Simulation summary

Within RPBE, a (11-20)-oriented PbSiGe2 surface (No. 160) (6.3 Å thin film) is found to have a workfunction of 4.08 eV.
A two-dimensional (2D) nanosheet of indium aluminum phosphide InAl2P3 (No. 156) (2-layer) was studied in DFT-r2SCAN (remark: doubtful), where its workfunction equals 5.85 eV.
Within DFT-PBEsol, the (001) surface plane of palladium silicide PdSi (No. 198) (7.3 Å thin film) is found to have a workfunction of 4.63 eV.
a (11-20)-oriented Y2C electride surface (7.1 Å thin film) was studied in r2SCAN+rVV10, where its workfunction equals 2.92 eV. In the lab, Y2C (R-3m) shows a work function of 2.9 eV (polycrystal, photoelectron spectroscopy).
Within DFT-r2SCAN, a (11-20)-oriented layered LiTiO2 surface (No. 166) (5.8 Å thin film) is found to have a workfunction of 2.75 eV.
Within DFT-PBE, the (10-10) surface of 1T-NiTe2 (P-3m1) (6.6 Å film) is found to have a workfunction of 4.96 eV. In the lab, NiTe2 (P-3m1) shows a work function of 4.5 eV (single crystal, (0001) face, 300 K, low-energy cutoff in two-photon photoemission).
A two-dimensional (2D) nanosheet of HfTiS2Se2 (No. 6) (2-layer) was studied in DFT (LDA), where its workfunction equals 5.63 eV.
Within DFT-PBE, a (111)-oriented film of Ta (with a thickness of about 10 Å) is found to have a workfunction of 3.83 eV.
Within DFT-PBE, a (100)-oriented intermetallic SrIn2Al2 surface (No. 44) (7.1 Å thin film) is found to have a workfunction of 3.88 eV.
The (100) surface plane of tungsten molybdenum silicide WMoSi4 (No. 12) (15.6 Å thin film) was studied in AM05, where its workfunction equals 4.37 eV.
A (100)-oriented film of rubidium gold sulfide RbAuS (~10 Å thick, outermost Au replaced by Hg) was studied in DFT-PBEsol, where its workfunction equals 3.86 eV.
Within DFT (LDA), the (101) surface plane of barium chromium arsenide BaCr2As2 (No. 139) (11.5 Å thin film) (remark: not the ground state) is found to have a workfunction of 4.08 eV.
Within DFT-r2SCAN, the (100) surface plane of titanium platinum silicide TiPtSi2 (No. 31) (8.1 Å thin film) is found to have a workfunction of 4.44 eV.
Within DFT-r2SCAN, a (001)-oriented PdNiGeSi surface (No. 4) (5.6 Å thin film) is found to have a workfunction of 4.68 eV.
Within BLYP, a (110)-oriented film of intermetallic NiZn (~8 Å thick, outermost Zn replaced by Hg) is found to have a workfunction of 3.51 eV.
A (010)-oriented film of intermetallic TaMo (around 9 Å thick, {110} surface in the parent cubic setting) was studied in DFT-PBE, where its workfunction equals 4.65 eV.
Within DFT-PBE, a (010)-oriented intermetallic TiPtNiAl3 surface (No. 38) (5.8 Å thin film) is found to have a workfunction of 4.15 eV.
Within DFT-PBE, a (100)-oriented intermetallic PtCuAl4 surface (No. 97) (9.1 Å thin film) is found to have a workfunction of 4.15 eV.
Within DFT-PBEsol, the (100) surface plane of hafnium nickel silicide HfNi2Si2 (No. 139) (7.4 Å thin film) is found to have a workfunction of 4.75 eV.
Within DFT-PBEsol, the (100) surface of Li2Au5 (C2/m) (4.7 Å film) is found to have a workfunction of 4.93 eV.
a (010)-oriented β-AuSe surface (No. 12) (7.5 Å thin film) was studied in DFT-PBEsol, where its workfunction equals 5.02 eV.
a (100)-oriented C38-type MnAlGe surface (5.8 Å thin film) was studied in DFT (LDA), where its workfunction equals 4.62 eV.
Within r2SCAN+rVV10, a (110)-oriented B2 ScAg surface (No. 221) (14.4 Å thin film) is found to have a workfunction of 3.80 eV.
The (010) surface plane of silver palladium oxide Ag2PdO2 (No. 71) (9.1 Å thin film) was studied in DFT-PBEsol, where its workfunction equals 4.92 eV.